Simulation summary

compound & space group & system & observed & method & remark & result \\
\hline
Sr2ScBiO6 & P4/mmm & on the lattice of Sr2ScNbO6 & - & DFT-PBEsol & doubtful & computed E$_g$ 0.18 eV \\
CdCl2-type NiI$_2$ & - & - & - & rev-vdW-DF2 & not the ground state; without LO-TO splitting & highest phonon wavenumber at q = 0 (without LO–TO splitting) 161 cm-1 \\
BiRuAl$_2$O$_6$ & R3, no. 146 & - & - & DFT-PBE & - & DOS within ~0.2 eV of E$_F$ 0.446 states/eV per atom; spin polarization around the Fermi energy -97.47 %; maximum local spin moment 0.571 μ_B \\
Na2Nb3S6 & R32 & +2% uniaxial strain along [0001] & - & DFT-PBE & doubtful & DOS within ~0.4 eV of E$_F$ 0.302 states/eV per atom \\
Bi2ScLuO6 & P3m1 & - & - & DFT (LDA) & - & directionally averaged hole effective mass (harmonic mean) 0.500 m0 \\
CoAg$_3$ & Pmm2, no. 25 & - & - & DFT-PBEsol & - & longest Co–neighbour distance in the first coordination sphere 2.804 Å \\
Zn$_2$Ge$_2$AsP$_3$ & C2, no. 5 & P = 4.5 GPa & - & DFT-PBE & - & mean atomic volume 20.0 Å³/atom \\
ZrTiO4 & Pnc2 & - & - & MACE-MPA-0+D3(BJ) (machine-learned potential) & - & mean atomic volume 11.5 Å³/atom \\
HfSnO$_4$ & Cmmm, no. 65 & uniaxial [100] strain of +2.4% & - & PET-OMAD-S (machine-learned potential) & - & lowest optical phonon frequency at Γ (imaginary shown as negative) 80.65 cm-1 \\
Mg4As2Te & P-6m2 & on the lattice of Mg4As2Se & - & DFT-PBEsol & - & nearest-neighbor distance averaged over all atoms 2.525 Å; mean distance between the tellurium site and the 5 closest atoms 2.714 Å \\
ordered Mg$_{0.5}$Zn$_{0.5}$O & P4/mmm, no. 123 & +1.5% equibiaxial strain in (001), other strain components zero & Mg0.5Zn0.5O (alloy, P63mc): band gap 4.5 eV (film) & GW (G0W0 from PBE) & - & computed min. direct gap 4.259 eV \\
CuSn$_2$ZnO$_4$ & P4mm, no. 99 & P = 8 GPa & - & r²SCAN+rVV10 & - & computed E$_g$ 0.00 eV \\
SbGa3AlP5 & R3m & - & - & PET-MAD-S 1.6 (machine-learned potential) & without LO-TO splitting & highest phonon wavenumber at q = 0 (without LO–TO splitting) 452 cm-1 \\
Ta$_2$Nb$_5$VN$_8$ & P3m1, no. 156 & P = 12 GPa & - & PET-MAD-S 1.6 (machine-learned potential) & - & mean atomic volume 12.1 Å³/atom \\
BeCd$_3$Zn$_3$Se$_7$ & R3m, no. 160 & - & - & PET-OMAD-S (machine-learned potential) & - & formation energy per atom -0.59 eV/atom \\
K2ThF6 & P-62m & - & - & DFT-PBEsol & - & elastic constant C$_{33}$ 130.7 GPa; elastic constant C$_{44}$ 15.03 GPa; Poisson's ratio (Voigt–Reuss–Hill average) 0.312; longitudinal wave velocity of the polycrystalline aggregate 3.842 km s⁻¹; speed of sound (shear waves, polycrystal) 2.010 km s⁻¹; Debye temperature from elastic wave velocities 267.3 K \\